Computed values

tetragonal HfFeBC (P4/nmm, tetragonal), (001) in-plane biaxial strain of +4.5%
functional: DFT-r2SCAN
remark: not the ground state
total magnetic moment per atom: 0.42 μB/atom

orthorhombic Cd<sub>2</sub>FeHgTe<sub>4</sub> (Pmm2, orthorhombic), +1.5% strain applied along the [010] axis
functional: DFT-HSE06
total magnetic moment per atom: 0.00 μB/atom

Cr1 Na2 Sc1 Se4 (P2/m, no. 10), uud spin arrangement
functional: v2-sregTM
total magnetic moment per atom: 0.12 μB/atom

monoclinic NiWO<sub>4</sub>, magnetic ordering: 90° spiral
functional: DFT-PBEsol
total magnetic moment per atom: 0.00 μB/atom

Fe2Ir3 (C2/m), spins up-up-down
functional: WC
total magnetic moment per atom: 0.22 μB/atom

tetragonal VRhPd<sub>6</sub> (P4/mmm, tetragonal)
functional: DFT (LDA)
total magnetic moment per atom: 0.00 μB/atom

monoclinic BaAgCrTe<sub>3</sub> (P2<sub>1</sub>/m, monoclinic), ferromagnetic configuration
functional: MS1
total magnetic moment per atom: 0.50 μB/atom

cubic perovskite TlNiF<sub>3</sub>, (110) in-plane biaxial strain of +2%
functional: DFT-r2SCAN
total magnetic moment per atom: 0.00 μB/atom
experiment: unstrained TlNiF3 (6H, P63/mmc): saturation moment per atom 0.084 μB (77 K)

CrV2NbN4 (R3m)
functional: DFT-PBEsol
total magnetic moment per atom: 0.25 μB/atom

Fe2TlSe2 (I4/mmm)
functional: revTPSS
total magnetic moment per atom: 1.15 μB/atom

tetragonal Hf<sub>2</sub>MnFeIr<sub>2</sub>Al<sub>2</sub> (P-4m2, tetragonal)
functional: PBEsol+SOC
total magnetic moment per atom: 0.11 μB/atom

BaMn2PSb (I4mm), on the lattice of BaMn2PAs
functional: DFT-r2SCAN
total magnetic moment per atom: 0.82 μB/atom

γ-MnS, parallel spin alignment
functional: DFT-PBEsol
total magnetic moment per atom: 2.45 μB/atom

Ti (Pm-3n)
functional: r2SCAN+SOC
total magnetic moment per atom: 0.90 μB/atom

rhombohedral FeZnPb<sub>2</sub>O<sub>6</sub> (R3, rhombohedral), -1.5% strain applied along the [0001] axis
functional: DFT-PBEsol
total magnetic moment per atom: 0.41 μB/atom

tetragonal Hf<sub>3</sub>Fe (P4/mmm, tetragonal)
functional: MS0
total magnetic moment per atom: 0.18 μB/atom

Ru2Co11NiZn2 (I4/mmm), +2% biaxial strain in the (001) plane, other dimensions held
functional: SOGGA11
total magnetic moment per atom: 0.74 μB/atom

A-type Tb<sub>2</sub>O<sub>3</sub>, (0001)-plane biaxial strain: +2%, cell clamped out of plane
functional: DFT-HSE06
total magnetic moment per atom: 2.40 μB/atom

orthorhombic FeCo (Pnma, orthorhombic)
functional: HISS
total magnetic moment per atom: 2.43 μB/atom
experiment: FeCo (ordered CsCl type, Pm-3m): saturation moment per atom 2.5 μB (298 K, atomically ordered, approximate value)

orthorhombic Ca<sub>2</sub>Co<sub>2</sub>Cu (Immm, orthorhombic)
functional: DFT-PBEsol
total magnetic moment per atom: 0.34 μB/atom

monoclinic Fe<sub>2</sub>P<sub>2</sub>O<sub>7</sub> (C2/m, monoclinic), +0.5% strain applied along the [010] axis
functional: DFT-HSE06
total magnetic moment per atom: 0.73 μB/atom

monoclinic Co<sub>2</sub>PdCu<sub>2</sub> (C2/m, monoclinic), parallel spin alignment
functional: DFT-PBEsol
total magnetic moment per atom: 0.69 μB/atom

orthorhombic FeB (Cmcm, orthorhombic), +1.5% [010] uniaxial strain, lateral dimensions fixed
functional: r2SCAN-L
total magnetic moment per atom: 0.74 μB/atom
experiment: unstrained FeB (beta-FeB type, Pnma): saturation moment per atom 0.55 μB (4 K, magnetometry)

tetragonal ZnMoF<sub>6</sub> (P4/mmm, tetragonal), P4/mmm configuration, 33% heteroatomic pairs
functional: DFT-r2SCAN
total magnetic moment per atom: 0.27 μB/atom

Ba2SrFeS6 (I4/m)
functional: r2SCAN+SOC
total magnetic moment per atom: 0.40 μB/atom

Co5Fe (Cmmm)
functional: OFR2
total magnetic moment per atom: 1.85 μB/atom

orthorhombic NiTa<sub>2</sub>O<sub>6</sub> (Cmmm, orthorhombic)
functional: mBJ
remark: not the ground state
total magnetic moment per atom: 0.22 μB/atom

rhombohedral BaVBr<sub>6</sub> (R-3, rhombohedral)
functional: DFT-HSE06
total magnetic moment per atom: 0.12 μB/atom

Fe3Al (Fm-3m)
functional: SCAN+rVV10
total magnetic moment per atom: 1.85 μB/atom
experiment: saturation moment per atom 1.3 μB

Cu6SiO8 (F-43m)
functional: DFT-r2SCAN
total magnetic moment per atom: 0.40 μB/atom

monoclinic HfZrVS<sub>6</sub> (Cm, monoclinic), ferromagnetic (110) planes stacked antiferromagnetically
functional: r2SCAN+D3(BJ)
total magnetic moment per atom: 0.00 μB/atom

RhMn3Ag2 (Pm)
functional: DFT-PBEsol
total magnetic moment per atom: 0.57 μB/atom